Simulation summary

Q: What does rMS-RPBEl give for LiCa2PO (P4/mmm)?
A: The volume is 18.0 Å³ per atom.

Q: What does SevenNet-0 (machine-learned potential) give for ZnSnSe3 (zinc tin selenide) (R-3, no. 148)?
A: The volume is 27.9 Å³ per atom.

Q: What does BEEF-vdW give for TaWS4 (P-6m2)?
A: The volume is 20.2 Å³ per atom.

Q: What does hybrid DFT (HSE06) give for AgLaCaSeTe2 (Cmcm, no. 63)?
A: The volume is 29.5 Å³ per atom.

Task: estimate the hybrid DFT (HSE06) result for intermetallic Pd3In2 (I4/mmm, no. 139).
Answer: volume 17.0 Å³ per atom

Task: estimate the PET-OMat-S+D3(BJ) (machine-learned potential) result for GeSi4C4Sn (I-4) (+1.5% uniaxial strain along [001]).
Answer: volume 13.1 Å³ per atom

Q: What does EAM (force field) give for intermetallic Ta2TiCo9 (P-3m1, no. 164) (biaxially strained by -1.5% in the (0001) plane)?
A: The volume is 12.2 Å³ per atom.

Q: What does DFT (PBEsol) give for Pt3IrSi2 (platinum iridium silicide) (Cm, no. 8) (remark: doubtful: it relaxed to a cell whose proportions differ from the given one's by over 8%)?
A: The volume is 15.0 Å³ per atom.

Task: estimate the PET-OMat-S (machine-learned potential) result for 3C-SiC (F-43m).
Answer: volume 10.5 Å³ per atom
Experiment gives it a volume of 10.35 Å³/atom (diffraction).

Q: What does DFT (PBEsol) give for Y4In2O (yttrium indium oxide) (I4/mmm, no. 139)?
A: The volume is 24.3 Å³ per atom.

Task: estimate the vdW-DF3-opt2 result for tetradymite-type Sb2SeTe2 (R-3m) (at 4 GPa).
Answer: volume 28.3 Å³ per atom
Experiment gives Sb2SeTe2 (R-3m) at ambient pressure a volume of 30.32 Å³/atom (302 K, diffraction).

Task: estimate the PET-MAD-S 1.6 (machine-learned potential) result for BaSrMgTe3 (Cmcm).
Answer: volume 37.0 Å³ per atom

Q: What does OFR2 give for intermetallic Pt2AuZn3 (P4/mmm, no. 123) (at a pressure of 4.5 GPa)?
A: The volume is 14.2 Å³ per atom.

Q: What does MACE-MPA-0 (machine-learned potential) give for Mg3CdSe4 (R-3m)?
A: The volume is 21.6 Å³ per atom.

Task: estimate the DFT (LDA) result for La2S2Se (Immm, no. 71).
Answer: volume 31.5 Å³ per atom

Q: What does DFT (LDA) give for AgKPo (P4/nmm, no. 129)?
A: The volume is 30.0 Å³ per atom.

Task: estimate the rVV10 result for 1T-CrTe2 (P-3m1).
Answer: volume 26.6 Å³ per atom

Q: What does TM give for CoSn2 (cobalt distannide) (I4/mcm, no. 140) (uniaxial strain ε = -1.2% along [100])?
A: The volume is 17.5 Å³ per atom.
When unstrained CoSn2 (I4/mcm) is measured, the volume is 18.42 Å³/atom (diffraction).

Task: estimate the PBE0 result for In3Al2P3As2 (R3m).
Answer: volume 24.5 Å³ per atom

Q: What does DFT (r2SCAN) give for MgCdZnO3 (magnesium cadmium zinc oxide) (P-3m1, no. 164) (uniaxial strain ε = -3% along [0001])?
A: The volume is 10.5 Å³ per atom.

Task: estimate the HISS result for Cu5InF8 (I-4).
Answer: volume 12.5 Å³ per atom

Q: What does DFT (r2SCAN) give for ordered Ba0.5Sr0.5 (Fd-3m, no. 227)?
A: The volume is 60.1 Å³ per atom.

Q: What does MS1 give for ferroelectric lithium tantalate (R3c, no. 161) (uniaxial strain ε = -3% along [0001])?
A: The volume is 10.4 Å³ per atom.
Measurements on unstrained LiTaO3 (R3c) find a volume of 10.57 Å³/atom (293 K, diffraction).

Task: estimate the DFT (r2SCAN) result for ordered Zn0.5Cd0.5Se (Cm, no. 8).
Answer: volume 25.7 Å³ per atom